formula & space group & system & experiment & theory & remark & result \\
\hline
iridium monoboride & - & thin (11$\bar{2}$0)-oriented layer, about 14 Å thick, with Rh for the outermost Ir & - & HSE06 hybrid DFT & - & density of states within about 0.2 eV of the Fermi level 0.311 states/eV per atom \\
Ba$_2$Mg$_2$Sb$_2$O & P6$_3$/mmc, No. 194 & neutral antimony-site vacancy, 42-atom cell & - & DD-RSH-CAM & - & calculated gap between filled and empty levels 0.000 eV \\
Fe$_5$Sn & P$\bar{3}$m1, No. 164 & neutral tin-on-iron antisite defect (next to 8 Fe and 3 Sn), 36-atom cell, Sn-rich & - & HSE06 hybrid DFT & doubtful: it includes the strain energy of another functional's geometry & formation energy 2.46 eV \\
Cs$_5$KS$_6$ & Amm2, No. 38 & - & - & PET-OMAD-S (machine-learned potential) & - & bulk modulus 16 GPa \\
CsZnAgS$_2$ & Cmme, No. 67 & - & band gap = 2.12 eV (UV-vis diffuse reflectance) & SCAN & - & calculated band gap 2.57 eV \\
Hg2ZnCd3S2Se4 & P1 & - & - & DFT-LDA & doubtful: it includes the strain energy of another functional's geometry & formation energy -0.46 eV per atom \\
K$_3$NaNb$_4$O$_{12}$ & Im$\bar{3}$m, No. 229 & - & - & HSE06 hybrid DFT & doubtful: the cell and its end members may not have kept one structure & energy of mixing from KNbO3 and NaNbO3 in the Pm-3m structure 1.185 meV/atom \\
CdHg$_2$S$_3$ & Cmc2$_1$, No. 36 & - & - & DFT (PBEsol) & - & bulk modulus 60 GPa \\
Ir$_7$Pt & Fm$\bar{3}$m, No. 225 & neutral platinum-on-iridium antisite defect (next to 10 Ir and 2 Pt), 32-atom cell, Pt-rich & - & r2SCAN meta-GGA & - & formation energy 0.13 eV \\
Sc$_6$BiO$_{12}$ & R$\bar{3}$, No. 148 & neutral oxygen-site vacancy (4-fold site), 38-atom cell, from the pure elements & - & r2SCAN meta-GGA & doubtful: it includes the strain energy of another functional's geometry & formation energy -0.58 eV \\
MgMo$_2$Ni$_2$Rh & I4mm, No. 107 & - & - & r2SCAN meta-GGA & - & volume 13.6 Å³ per atom \\
Sc3FeGa3Sn2 & P-62m & (10-10) surface, 18.0 Å film & - & HSE06 hybrid DFT & - & calculated band gap 0.00 eV \\
InGa$_3$As$_3$P & Cm, No. 8 & - & - & WC & - & calculated band gap 0.38 eV \\
FeCo$_2$Ni$_2$ & I4mm, No. 107 & (110) slab, 5.2 Å film & - & HSE06 hybrid DFT & - & net magnetic moment 1.72 μB per atom \\
Ti2Pd2GaBi & I-42d & (110) surface, 4.3 Å film & - & HSE06 hybrid DFT & - & calculated band gap 0.16 eV \\
zincblende mercury selenide & F$\bar{4}$3m, No. 216 & calcium-for-mercury substitution, 1 in 16 & - & HSE06 hybrid DFT & - & calculated gap between filled and empty levels 0.069 eV \\
GeSi7C7Sn & P3m1 & In substituting for Si (site 4 of 7), 1 in 21 & - & r2SCAN+D3(BJ) & - & density of states within about 0.4 eV of the Fermi level 0.062 states/eV per atom \\
ZnTe & F-43m & Ni substituting for Zn, 1 in 27 & - & r2SCAN meta-GGA & - & net spin moment of the cell 2 μB; largest spin moment on one atom 1.149 μB \\
Cs3RbCd2Pb2 & Pm & In substituting for Pb (site 2 of 2), 1 in 8 & - & DFT (PBEsol) & - & net spin moment of the cell 0.996 μB; largest spin moment on one atom 0.116 μB \\
HfNbAu & P4/nmm & - & - & MS0 & doubtful: it includes the strain energy of another functional's geometry & formation energy -0.44 eV per atom \\
Ta$_5$W$_4$ & I4/mmm, No. 139 & (110) slab, 6.8 Å film & - & r2SCAN meta-GGA & doubtful: the average over energy may be far from the value at the Fermi level itself, and can even change the other way & density of states within about 0.2 eV of the Fermi level 0.852 states/eV per atom \\
Cu$_3$In$_2$ & P$\bar{3}$m1, No. 164 & - & - & SevenNet-0 (machine-learned potential) & - & elastic constant C44 18.69 GPa; Poisson's ratio (Hill average) 0.425; longitudinal speed of sound in a polycrystal 3.526 km/s; transverse speed of sound in a polycrystal 1.273 km/s; elastic Debye temperature 167.0 K \\
Mg$_2$ZrRh & P4mm, No. 99 & neutral magnesium-site vacancy (13-fold site), 32-atom cell, from the pure elements & - & r2SCAN meta-GGA & - & formation energy 1.78 eV \\
Ca$_3$Cu$_6$As$_3$SbP$_2$ & P31m, No. 157 & - & - & HSE06 hybrid DFT & doubtful: it includes the strain energy of another functional's geometry & formation energy -0.42 eV per atom \\